DFT results

Calculations on RbNaS in P4/nmm, tetragonal with RPBE yield an E_f of -1.15 eV per atom.
With HSE, we obtain for CoAl2O4 spinel (using the CoNi2O4 cell parameters) a magnetization M of 0.43 Bohr magnetons per atom.
With AM05, we obtain for hcp Ag in P63/mmc, hexagonal a bulk modulus B of 113 GPa. When Ag (Fm-3m) is measured, the bulk modulus is 101 GPa.
With DFT-LDA, we obtain for NaNbO3 in Pm-3m a mean atomic volume of 11.8 Å^3/atom. Experimentally, it has a volume of 12.24 Å³/atom (diffraction).